Computed values

| Compound | Space group | Case | Theory | Remark | Result | observed |
|---|---|---|---|---|---|---|
| orthorhombic Pb$_{4}$C$_{3}$Ge | Amm2 | - | BLYP | - | V/N 24.8 A^3/atom | - |
| orthorhombic Zr-V-W compound ZrVW | Imma | - | PBE | - | V/N 17.6 A^3/atom | - |
| Fe | I4/mmm | +2% biaxial strain in the (001) plane, other dimensions held | PBE | - | average DOS within approximately ±0.4 eV of the Fermi level 1.396 states/eV per atom; maximum spin magnetic moment on a single atom 1.671 μB; strain energy per atom 13.72 meV atom⁻¹; mean in-plane stress (negative in compression) 10.03 GPa | unstrained Fe (γ, Fm-3m): ordered moment = 0.7 μB (for Fe, neutron diffraction) |
| GeSe | - | 2D form | PBE | - | CBM depth below vacuum 3.40 eV | - |
| monoclinic HfGeSi$_{4}$N$_{8}$ | Pm | biaxial ε$_{∥}$ = +2.4%, (001) plane | PBEsol | - | harmonic mean of the directional hole effective masses 1.217 m0; strain energy per atom 13.99 meV atom⁻¹; mean in-plane stress (negative in compression) 7.798 GPa | - |
| tetragonal MnNa$_{2}$GeS$_{4}$ | I$\bar{4}$2m | biaxial ε$_{∥}$ = -2.4%, (110) plane | MACE-MPA-0 (machine-learned potential) | - | V/N 20.6 A^3/atom | - |
| indium selenide InSe | - | 2D form, +2% uniaxial strain along the shortest lattice vector | HSE06 | - | computed minimum direct energy gap 2.740 eV | - |
| rhombohedral chromium telluride Cr$_{2}$Te$_{3}$ | R$\bar{3}$ | - | PBEsol | - | V/N 22.8 A^3/atom | Cr2Te3 (P-31c): volume = 24.27 Å³/atom (diffraction) |
| orthorhombic Nb-Mo-Ru-Co compound NbMoRuCo | Pmmm | - | PBEsol | - | V/N 14.0 A^3/atom | - |
| α-quartz GeO2 | P3221 | - | RPBE | doubtful: it includes the strain energy of another functional's geometry | energy difference ΔE with respect to the Pbcn phase -84.19 meV atom⁻¹ | - |
| Mo3Ru5 | Pmm2 | - | PET-OMat-S (machine-learned potential) | - | frequency of the lowest Γ-point optical mode (negative values denote imaginary frequencies) 88.59 cm⁻¹ | - |
| cubic Fe-Pt compound FePt | Pm$\bar{3}$m | - | LDA | not the ground state | enthalpy of formation 0.05 eV per atom | FePt (P4/mmm): formation enthalpy = -46 kJ/mol (high-temperature direct synthesis calorimetry) |
| ZnSnP2 | P-4m2 | - | PET-OMat-S (machine-learned potential) | - | V/N 23.2 A^3/atom | - |
| AgI | Fm-3m | - | PBEsol | - | V/N 26.8 A^3/atom | AgI (P6mm): volume = 34.45 Å³/atom (diffraction) |
| In3Al3P5As | P3m1 | - | PBEsol | - | enthalpy of formation -0.34 eV per atom | - |
| hexagonal manganese silicide Mn$_{5}$Si$_{3}$ | P6$_{3}$/mcm | biaxial ε$_{∥}$ = +1.5%, (0001) plane | PBEsol | - | relative change in the (0001) interplanar spacing -0.866 % | - |